Computed values

LDA predicts that aluminum gallium oxide (AlGaO3) (R3c) has a cell length a of 4.850 Å, a c lattice constant of 13.09 Å, a density of 5.408 g/cm^3, a mean NN distance of 1.870 Å and a shortest interatomic distance of 1.862 Å. PBE predicts that a Ge substitutional on Ga in gallium(III) antimonide (GaSb) (on 1 of 16 sublattice sites) has a cell length a of 6.237 Å, a ⟨dNN⟩ (dopant site, 4-fold coordination) of 2.740 Å and a relative change in volume per atom of 0.910 %. PBE gives a Mo substitutional on Zr in zirconium disilicide (ZrSi2) (C2/c) (on 1 of 10 sublattice sites) a substitution energy E_sub of 2.03 eV. HSE06@PBE gives a 2D form of tungsten molybdenum sulfide (WMoS4) (Pm) (3L) a calculated energy band gap of 1.55 eV. In experiments on WMoS4 (alloy, P63/mmc), the optical gap is 1.87 eV (1 layer, reflectance contrast at room temperature). PBE predicts that the (110) surface of CuPt (P4/mmm) (7.8 Å film) has a workfunction of 5.18 eV. LDA predicts that a 2D form of 3R-molybdenum(IV) sulfide (R3m) (5L) (remark: doubtful) has an electron affinity of 4.81 eV. When MoS2 (P63/mmc) is measured, the electron affinity is 4 eV. PBE gives a Hg substitutional on In (4-fold site) in Pt-In compound Pt3In7 (Im-3m) (7.14% Hg doping) a density of states within about 0.4 eV of the Fermi energy of 0.301 states/eV per atom. HSE06 predicts that HgZnSe2 (P63mc) has a calculated Eg (direct) of 0.843 eV. PBEsol gives the (010) facet of W-Ag compound W3Ag2 (Fmmm) (thickness t = 6.7 Å) a density of states within about 0.2 eV of the Fermi energy of 0.614 states/eV per atom. PBE+D2 gives Si2GeC (P-4m2) an average volume per atom of 14.9 Å3/atom. PBE+D3 gives the (11-20) facet of magnesium cadmium zinc selenide (MgCdZn3Se5) (R3m) (thickness t = 6.1 Å) a surface energy per unit area of 0.59 J/m^2. LDA predicts that Si substituting for Ga (site 2 of 4) in Ga2AlN2P (Cm) (1 in 8) (remark: doubtful: it includes the strain energy of another functional's geometry) has a substitution energy E_sub of 0.49 eV. r2SCAN predicts that manganese silver iridium nitride (Mn9Ag2IrN3) (P-3m1) (remark: doubtful: it includes the strain energy of another functional's geometry) has an energy of mixing ΔE_mix (reference states: Mn3IrN and Mn3AgN, both in space group Pm-3m) of -14.59 meV per atom. PBEsol predicts that the (100) facet of barium niobium manganese arsenide (BaNbMnAs2) (I-4m2) (thickness t = 8.0 Å) has a surface energy per unit area of 1.23 J/m^2. LDA gives neutral Zn on the Ge site in zinc germanium dinitride (ZnGeN2) (P3m1) (36-atom supercell, elemental reference states) (remark: doubtful: it includes the strain energy of another functional's geometry) an E_f of 0.33 eV. PBE gives the (110) facet of Li-Pd-Al compound Li2PdAl (F-43m) (thickness t = 4.3 Å) a workfunction of 3.50 eV. HSE06 gives rock salt rubidium chloride (Fm-3m) a calculated largest energy gap near the Fermi level of 6.382 eV and a calculated HOMO-LUMO gap of 6.382 eV. In the lab, it shows a band gap of 8.2 eV (rocksalt, 80 K, direct, Γ15(3/2)-Γ1 interband threshold, optical absorption). PBEsol gives gallium aluminum phosphide (Ga2AlP3) (P3m1) a cell length a of 3.841 Å and a c lattice constant of 18.99 Å. PBE+D3(BJ) gives the (10-10) surface of wurtzite AlAs (P63mc) (7.0 Å film) an electron affinity of 3.64 eV. In experiments on AlAs (zincblende, F-43m), the electron affinity is 3.51 eV (298 K). LDA predicts that a sheet of In2SeS (P63mc) (2 layers) (remark: doubtful) has an electron affinity of 4.82 eV. r2SCAN predicts that the (010) surface of Pd3P (Pnma) (11.1 Å film) has a workfunction of 4.40 eV. LDA predicts that the (100) facet of rutile vanadium(IV) oxide (thickness t = 4.5 Å) has a workfunction of 5.66 eV. As measured, VO2 (P21/c) has a work function of 4.81 eV. r2SCAN gives a Sn substitutional on In in ScInSi2O7 (C2) (on 1 of 4 sublattice sites) (remark: doubtful) a max. atomic spin moment ms of 0.170 μ_B. PBE+D3 predicts that a 2D form of silver tetrachloroaluminate (AgAlCl4) (C2/m) (layer number N = 1) has a calculated Eg (direct) of 3.646 eV. PBEsol predicts that Sn2Si3Ge5 (I-4m2) has a cell length a of 4.075 Å and a c lattice constant of 28.97 Å. HSE06 gives a 2D form of WSSe (P-3m1) (2L) an electron affinity of 4.12 eV. HSE06@PBE gives a Na substitutional on K (site 2 of 3) in K3SbO4 (P2/c) (on 1 of 12 sublattice sites) a calculated largest energy gap near the Fermi level of 3.726 eV and a calculated HOMO-LUMO gap of 3.726 eV. rev-vdW-DF2 gives a 2D form of carbon (C) (R-3m) (3L) a workfunction of 4.44 eV. Measurements on C (graphene, P63/mmc) find a work function of 4.34 eV (monolayer, film). PBEsol predicts that NbSb2O3 (P4/mmm) (remark: doubtful: the cell and its end members may not have kept one structure) has an energy of mixing ΔE_mix (reference states: NbO and SbO, both in space group Pm-3m) of 187.6 meV per atom. PET-MAD-S 1.6 (machine-learned potential) gives yttrium scandium fluoride (YScF6) (Fm-3m) an average volume per atom of 18.4 Å3/atom. PBEsol gives Cu2In2S3Se (C2) a cell length a of 12.47 Å, a length of lattice vector b of 5.553 Å and a c lattice constant of 5.552 Å. HSE06@PBE predicts that Al4P3As (I-42m) (at a (001) biaxial strain of -0.5%) has a calculated largest energy gap near the Fermi level of 2.119 eV and a calculated HOMO-LUMO gap of 2.119 eV.